First-principles data

## Hf5Nb3Te4 (P4mm)
r²SCAN+D4 results
formation energy: -0.5 eV per atom

## Sr(H2PO4)2·H2O (P-1)
r²SCAN+rVV10 results
formation energy: -1.9 eV per atom
experimental value: Sr(H2PO4)2(H2O) (phase not stated): formation enthalpy -819.4 kcal/mol, or -1.974 eV/atom (298 K)

## Pd$_{3}$Hf (Pm$\bar{3}$m, no. 221)
r²SCAN results
formation energy: -0.9 eV per atom
experimental value: Pd3Hf (P63/mmc): formation enthalpy -354 kJ/mol

## Tm$_{2}$TlSCl$_{5}$ (P$\bar{1}$, no. 2)
PBE results
formation energy: -2.0 eV per atom

## CsSbF$_{6}$ (R$\bar{3}$, no. 148)
r²SCANh results
formation energy: -2.8 eV per atom

## Ga$_{2}$RhCo$_{3}$V$_{2}$ (P4$_{2}$/mcm, no. 132)
PBE results
formation energy: -0.3 eV per atom

## MnB$_{2}$O$_{4}$ (I$\bar{4}$, no. 82)
HSE06 results
formation energy: -2.4 eV per atom

## Al$_{2}$MgSe$_{4}$ (P3m1, no. 156)
r²SCAN results
formation energy: -1.1 eV per atom

## FeC$_{2}$N$_{2}$ (P4$_{2}$/mnm, no. 136)
r²SCAN+rVV10 results
formation energy: 0.4 eV per atom

## W (Im-3m)
PBE results
formation energy: 0.0 eV per atom

## Cs2NaTmO3 (C2/m)
r²SCAN results
formation energy: -2.2 eV per atom

## Ti4WSi3 (I4/mcm)
PBE results
formation energy: -0.7 eV per atom